* Fr2LiAlF6 (space group #164), neutral F vacancy, 30-atom host supercell: HSE calculated max. energy gap near EF 6.332 eV, calculated E_LUMO − E_HOMO 1.267 eV, net magnetic moment of the simulation cell (spin only) 1 Bohr magnetons, largest atomic spin magnetic moment 0.051 Bohr magnetons
* epsilon-gallium selenide: vdW-DF-cx calculated max. energy gap near EF 0.861 eV, calculated E_LUMO − E_HOMO 0.861 eV; vs lab value: band gap 2.1 eV (layered bulk, photoluminescence)
* CdSn5O6 (space group P1), Pb substituting for Sn (site 3 of 5), 1 in 15: DFT-LDA calculated max. energy gap near EF 0.351 eV, calculated E_LUMO − E_HOMO 0.351 eV
* Li2VF6 (space group #136), neutral Li vacancy, 36-atom host supercell: N12-SX (remark: doubtful: the result may owe much to the strain of another method's geometry) calculated max. energy gap near EF 2.300 eV, calculated E_LUMO − E_HOMO 0.382 eV
* YScIn2N4 (space group #99): r2SCAN+rVV10 calculated max. energy gap near EF 0.980 eV, calculated E_LUMO − E_HOMO 0.980 eV
* Cu2Ga2Se3Te (space group #5), substitutional Al impurity at the Ga site, on 1 of 8 sublattice sites: HSE calculated max. energy gap near EF 1.410 eV, calculated E_LUMO − E_HOMO 1.410 eV
* K3PtH5 (space group #127): GGA-PBEsol calculated max. energy gap near EF 2.927 eV, calculated E_LUMO − E_HOMO 2.927 eV
* zircon (ZrSiO4), substitutional Ce impurity at the Zr site, on 1 of 6 sublattice sites: mBEEF calculated max. energy gap near EF 2.151 eV, calculated E_LUMO − E_HOMO 2.151 eV; vs lab value: undoped ZrSiO4 (body-centred tetragonal, I41/amd): band gap 6.5 eV (approximate)
* cubic pyrochlore calcium pyrotantalate, substitutional Fe impurity at the Ta site, on 1 of 8 sublattice sites: r²SCAN calculated max. energy gap near EF 0.790 eV, calculated E_LUMO − E_HOMO 0.192 eV
* GeS2 (germanium disulfide) (space group #137), substitutional Pt impurity at the Ge site, on 1 of 8 sublattice sites: HSE06+D3(BJ) calculated max. energy gap near EF 0.709 eV, calculated E_LUMO − E_HOMO 0.469 eV; vs lab value: undoped GeS2 (amorphous): optical gap 3.07 eV (298 K, Tauc gap)
* tetragonal indium sulfide: HSE calculated max. energy gap near EF 1.908 eV, calculated E_LUMO − E_HOMO 1.908 eV; vs lab value: band gap 2.1 eV
* SrPb3Ti4O12 (space group #38), substitutional In impurity at the Pb site (site 1 of 3), on 1 of 6 sublattice sites: r²SCAN calculated max. energy gap near EF 1.031 eV, calculated E_LUMO − E_HOMO 0.712 eV
* In8TeS2Se5, neutral Se on the S site (site 2 of 2) in a sheet, 32-atom host supercell: HISS calculated max. energy gap near EF 2.600 eV, calculated E_LUMO − E_HOMO 2.600 eV
* tetragonal barium tungstate, substitutional Ag impurity at the W site, on 1 of 4 sublattice sites: HSE calculated max. energy gap near EF 1.919 eV, calculated E_LUMO − E_HOMO 1.608 eV, net magnetic moment of the simulation cell (spin only) 3 Bohr magnetons, largest atomic spin magnetic moment 0.808 Bohr magnetons
* MgZrF6 (space group Fm-3m): HSE calculated max. energy gap near EF 9.151 eV, calculated E_LUMO − E_HOMO 9.151 eV
* PbSn2S3 (space group #2), neutral Sn on the Pb site, 36-atom host supercell: DD-r2SCANH calculated max. energy gap near EF 1.634 eV, calculated E_LUMO − E_HOMO 1.634 eV
* Rb3FeO3 (space group #12): DD-r2SCANH calculated max. energy gap near EF 4.772 eV, calculated E_LUMO − E_HOMO 4.772 eV, largest atomic spin magnetic moment 3.959 Bohr magnetons
* Sr4Zn3F14 (space group #189), substitutional Cl impurity at the F site (site 4 of 4), on 1 of 28 sublattice sites: sX-LDA calculated max. energy gap near EF 7.011 eV, calculated E_LUMO − E_HOMO 7.011 eV
* LaScGe2O7 (space group #5), neutral O self-interstitial, 33-atom host supercell: HISS calculated max. energy gap near EF 6.291 eV, calculated E_LUMO − E_HOMO 6.291 eV
* RbK2BiI6 (space group #146), substitutional Pb impurity at the Bi site, on 1 of 4 sublattice sites: DD-r2SCANH calculated max. energy gap near EF 3.081 eV, net magnetic moment of the simulation cell (spin only) 1 Bohr magnetons, largest atomic spin magnetic moment 0.122 Bohr magnetons
* Ga3Al3PSb5 (space group #25): HSE calculated max. energy gap near EF 1.068 eV, calculated E_LUMO − E_HOMO 1.068 eV
* FrNiBr3 (space group #194), neutral Fr self-interstitial, 30-atom host supercell: HSE calculated max. energy gap near EF 2.285 eV, calculated E_LUMO − E_HOMO 0.019 eV, net magnetic moment of the simulation cell (spin only) 11 Bohr magnetons, largest atomic spin magnetic moment 1.645 Bohr magnetons
* NiCl2 (space group P63mc), Sb substituting for Ni, 1 in 18: r²SCAN calculated max. energy gap near EF 1.895 eV, calculated E_LUMO − E_HOMO 0.000 eV; vs lab value: undoped NiCl2 (phase not stated): band gap 4.7 eV (charge-transfer gap)
* MgZnSi2O6 (space group C2/c), In substituting for Zn, 1 in 4: HSE calculated max. energy gap near EF 3.888 eV, calculated E_LUMO − E_HOMO 0.934 eV, net magnetic moment of the simulation cell (spin only) 1 Bohr magnetons, largest atomic spin magnetic moment 0.250 Bohr magnetons
* In6GaAs7 (space group #8), substitutional P impurity at the As site (site 3 of 7), on 1 of 21 sublattice sites: PBE0 calculated max. energy gap near EF 0.978 eV, calculated E_LUMO − E_HOMO 0.978 eV
* Mg3HfTi2N6 (space group #12): HSE calculated max. energy gap near EF 1.528 eV, calculated E_LUMO − E_HOMO 1.528 eV
* In2GaAl5N8 (space group #8), neutral Ga on the In site (site 1 of 2), 32-atom host supercell: HSE calculated max. energy gap near EF 3.333 eV, calculated E_LUMO − E_HOMO 3.333 eV
* HfSe3 (hafnium triselenide) (space group #11), substitutional Pd impurity at the Se site (site 3 of 3), on 1 of 24 sublattice sites: HSE calculated max. energy gap near EF 0.796 eV, calculated E_LUMO − E_HOMO 0.796 eV; vs lab value: undoped HfSe3 (P21/m): band gap 1.02 eV
* AgSeF5 (space group #9), substitutional Cl impurity at the F site (site 5 of 5), on 1 of 20 sublattice sites: r2SCAN0 calculated max. energy gap near EF 4.877 eV, calculated E_LUMO − E_HOMO 4.877 eV
* hexagonal WSi2 (space group P6222): HSE calculated max. energy gap near EF 0.450 eV, calculated E_LUMO − E_HOMO 0.450 eV; vs lab value: WSi2 (hexagonal, P6222): band gap 0.4 eV (film, thermal gap from intrinsic region above 800 K, metastable phase, sheet resistivity vs temperature)
* Cs2SnBr2Cl4 (space group #139), substitutional Te impurity at the Br site, on 1 of 8 sublattice sites: HSE06+SOC (remark: doubtful: a hybrid seldom loses a moment, so this one has probably kept a false state from its start) calculated max. energy gap near EF 1.845 eV, calculated E_LUMO − E_HOMO 1.845 eV, net magnetic moment of the simulation cell (spin only) 0.025 Bohr magnetons, largest atomic spin magnetic moment 0.014 Bohr magnetons
* Ga2SSe2 (space group #109), neutral S on the Se site, 50-atom host supercell: r²SCAN calculated max. energy gap near EF 2.309 eV, calculated E_LUMO − E_HOMO 2.309 eV